HgBaSe2 (Pmc21, #26) by SCAN -> a-axis lattice constant 4.402 Å, b-axis lattice constant 14.989 Å, unit cell dimension c 7.656 Å [expt.: a = 4.358, b = 14.881, c = 7.59 Å (153 K, diffraction, on the paper's own axes)]
AuI (gold(I) iodide) (P42/ncm, #138) by HSE06+D3 -> a-axis lattice constant 4.317 Å, unit cell dimension c 13.305 Å [expt.: a = 4.35 Å (AuI type, tetragonal)]
V2CAs (P63/mmc) by r²SCAN0 -> volume per atom 11.4 Å³ per atom
NiTa2O6 (P42/mnm) by vdW-DF3-opt2 -> a-axis lattice constant 4.742 Å, unit cell dimension c 9.078 Å [expt.: a = 4.71, c = 9.12 Å (tetragonal, FeTa2O6 type)]
Ru2MnGe (Fm-3m) by PBE+D3 -> a-axis lattice constant 5.946 Å [expt.: a = 5.985 Å (powder)]
Au3Y (Pmmn, #59) by PBE -> volume per atom 20.2 Å³ per atom
Rb2In2Te6O16 (P-1, #2) by r²SCAN+rVV10 -> volume per atom 17.2 Å³ per atom [expt.: volume 17.27 Å³/atom (298 K, diffraction)]
CrF2 (P21/c) by AM05 -> magnetization M 1.33 μB/atom
Ag2GeS3 (Cmc21, #36) by r²SCAN+D3 -> volume per atom 21.9 Å³ per atom [expt.: volume 22.06 Å³/atom (diffraction)]
eta-Sn4Au (Ccce, #68) by HSEsol -> volume per atom 24.6 Å³ per atom [expt.: Sn4Au (Aea2): volume 24.84 Å³/atom (diffraction)]
hexagonal copper monosulfide by HSE06+D3 -> theoretical Eg 0.00 eV
InZrPd2 (Fm-3m, #225) by vdW-DF-cx -> ΔEf -0.73 eV atom⁻¹